First-principles data

Zr2TaB6 (space group P6/mmm), (30-32) facet
functional: r2SCAN
γ_surf: 2.60 J m-2

Th2RuAl3 (space group P63/mmc)
functional: r2SCAN
heat of formation: -0.54 eV per atom

Ge3Te2Se (space group P-3m1)
functional: derived from HSE06, and from the study of doping limits (r2SCAN+rVV10, against HSE06's band edges)
energy span from the hole-doping limit to the electron-doping limit: 0.72 eV

rock-salt GdN
functional: r2SCAN+rVV10
compression modulus: 163 GPa

Y2Mn2Co15 (space group R-3m), (01-12) facet
functional: r2SCAN
γ_surf: 2.13 J m-2

NiSnSe (space group P213)
functional: r2SCAN
compression modulus: 98 GPa

NiAs-type LaI
functional: r2SCAN
cell volume per atom: 33.5 A^3/atom
observed: volume = 32.46 Å³/atom (diffraction)

kesterite Cu2CdSnS4
functional: r2SCAN
magnetic moment: 0.00 Bohr magnetons per atom